Simulation summary

| formula | space group | theory | remark | result | measured |
|---|---|---|---|---|---|
| C15 Rh2Y | - | r²SCAN | - | mean net atomic charge of Y from Bader analysis 1.66 e; mean net atomic charge of Rh from Bader analysis -0.83 e | - |
| Pt5MgAs | P4/mmm | r²SCAN | - | B_0 202 GPa | - |
| InAg2NaBr6 | R3 | HSE06 | - | calculated energy band gap 2.49 eV | - |
| CuCs2SbCl6 | Fm-3m | r2SCAN+rVV10 | - | conduction-band effective mass 0.38 m_e | - |
| Cs2LiBiF6 | Fm-3m | r²SCAN | - | cesium 5p occupation number per atom 5.9; occupied Cs 5p band centre relative to the VBM -5.79 eV; bismuth 6s occupation number per atom 1.8; occupied Bi 6s band centre relative to the VBM -7.36 eV; bismuth 6p occupation number per atom 1.0; occupied Bi 6p band centre relative to the VBM -3.96 eV | - |
| ZnCu2PdY4 | R-3m | r²SCAN | metallic, and in good metals electrons carry most of the heat | Pugh's ductility index (B/G) 2.13; longitudinal acoustic velocity 4.44 km s⁻¹; v_t 2.38 km s⁻¹; average acoustic velocity 2.66 km s⁻¹; Debye temperature 285 K; glass limit of κ_lat 0.66 W m⁻¹ K⁻¹ | - |
| Ga2Rh4Sc3 | P-3m1 | r²SCAN | - | ΔH_f -0.93 eV atom⁻¹ | - |
| tungsten trioxide (WO3) | P-421m | r²SCAN | - | n-type DOS effective mass 3.3 m_e; effective density of states for electrons at T = 300 K 1.5e+20 cm^-3; splitting between the lowest and second-lowest conduction bands 0.00 eV; hole effective mass m_p* 2.6 m_e; valence-band density-of-states effective mass 7.2 m_e; valence band effective density of states N_v at 300 K 4.8e+20 cm^-3 | - |
| Zn2AuBa | R3m | r²SCAN | - | wavelength of the dip in R(λ) 420 nm; reflectance at the dip minimum 26 % | - |
| half-doped LSMO (SrLaMn2O6) | Imm2 | r2SCAN+U | - | mean net atomic charge of Sr from Bader analysis 1.62 e; mean net atomic charge of La from Bader analysis 2.17 e; mean net atomic charge of Mn from Bader analysis 1.91 e; mean net atomic charge of O from Bader analysis -1.27 e | - |
| EuBr2F | P63/mmc | HSE06 | - | calculated energy band gap 0.97 eV | - |
| Al3Ni3Er5Ge4 | Pmmn | r²SCAN | - | average volume per atom 18.0 Å^3/atom | volume = 18.06 Å³/atom (295 K, diffraction) |
| C2H8BrN | C2/c | r2SCAN+rVV10 | - | calculated energy band gap 5.30 eV | - |
| Ag2PtPd9 | P4/mmm | r²SCAN | - | worst-axis ρ_0λ 8.95 ×10⁻¹⁶ Ω m²; spin polarisation of the current 22 % | - |
| CuIrCa | Imma | r²SCAN | - | single-crystal elastic constant C44 58.5 GPa; single-crystal elastic constant C55 68.3 GPa; single-crystal elastic constant C66 41.5 GPa | - |
| BiTa3(PO4)6 | R3 | r²SCAN | - | B_0 58 GPa | - |